Calculated properties

Compound  Symmetry  System  Theory  Remark  Volume [Å³/atom]  measured
Ga4Al2P5As  Pmm2  at 2 GPa  MACE-MPA-0+D3(BJ) (machine-learned potential)  -  20.2  -
HfAgGa2  P4/mmm  -3% biaxial strain parallel to (001)  r2SCAN  -  16.5  -
ReCuZnAl  P4mm  at 8 GPa  MACE-MPA-0 (machine-learned potential)  -  13.3  -
BaCaZr2O6  P4/mmm  -  PBEsol  -  14.2  -
PtS  P42/mmc  -  PBEsol  -  18.4  volume = 18.36 Å³/atom (diffraction)
Ga2NP  R-3m  -  PET-OMAD-S (machine-learned potential)  -  12.8  -
LaTiAl4  P6/mmm  +3% [11-20] uniaxial strain  r2SCAN+SOC  -  20.4  -
ZrV5CN5  P3m1  -1% biaxial strain parallel to (0001)  PET-OMat-S (machine-learned potential)  -  9.1  -
Ba3BPO7  P6_3mc  +0.75% [0001] uniaxial strain  PET-OMAD-S (machine-learned potential)  -  16.0  -
cubic PbTiO3  Pm-3m  started as Pm-3m  PBE  -  12.4  PbTiO3 (P4mm): volume = 12.62 Å³/atom (298 K, diffraction)
γ-Sn3N4  -  -  PBE  -  13.6  -
LiOsO3  R-3c  +1.5% biaxial strain in the (10-10) plane  PET-MAD-S 1.6 (machine-learned potential)  -  9.9  -
NaScMn2O4  P4/nmm  -  PBE+U  -  13.3  -
Mg2CdZnO4  Pm  +1.6% biaxial strain parallel to (001)  PBEsol  -  13.1  -
Ba2HfZrO6  P4/mmm  -1.6% biaxial strain parallel to (110)  SCAN  -  14.3  -
FeAs  P6_3/mmc  -  PBEsol  not the ground state  13.5  FeAs (Pnma): volume = 13.81 Å³/atom (diffraction)
MnFeCo2  P4mm  -1% [100] uniaxial strain  MEAM (force field)  -  11.5  -
Cd4Se3Te  R-3m  -  PBEsol  -  23.5  -
W2NbGe2Si4  C2/m  -  PET-OMAD-S (machine-learned potential)  -  14.2  -
δ3-MoN  -  -  r2SCAN+D3(BJ)-ATM  -  10.0  volume = 10.01 Å³/atom (diffraction)
Li2Ni3SbO8  R-3m  +3% biaxial strain parallel to (0001)  PBEsol  -  10.5  -
AuAg2PdIn  R3m  -1.2% biaxial strain in the (0001) plane  r2SCAN  -  17.7  -
Ga8Te2Se3S3  P3m1  -  PBE+D3(BJ)  -  24.7  -
BaTiO3  Amm2  -1.2% biaxial strain parallel to (100)  r2SCAN  -  12.9  unstrained BaTiO3 (Amm2): volume = 12.85 Å³/atom (diffraction)
RuCoGa2  Fm-3m  -  PBEsol  -  12.5  -
InPb  Pm-3m  -  PW91  -  29.9  -
alpha-MgCl2  R-3m  +1.2% biaxial strain in the (0001) plane  PBE+D2  -  23.2  unstrained MgCl2 (R-3m): volume = 21.88 Å³/atom (diffraction)
Ge5Si3  Cm  +3% biaxial strain parallel to (001)  GFN1-xTB (tight binding)  -  24.2  -
alpha-Sn  Fd-3m  +1.6% [001] uniaxial strain  PBE  -  37.1  unstrained Sn (Fd-3m): volume = 34.19 Å³/atom (diffraction)
CrAsO4  Cmcm  -  r2SCAN  not the ground state  11.1  -
LiIrAl2  Fm-3m  -  MACE-MPA-0 (machine-learned potential)  -  13.7  volume = 13.54 Å³/atom (diffraction)
GaAlB2N4  Cm  +1.5% uniaxial strain along [001]  PBEsol  -  8.3  -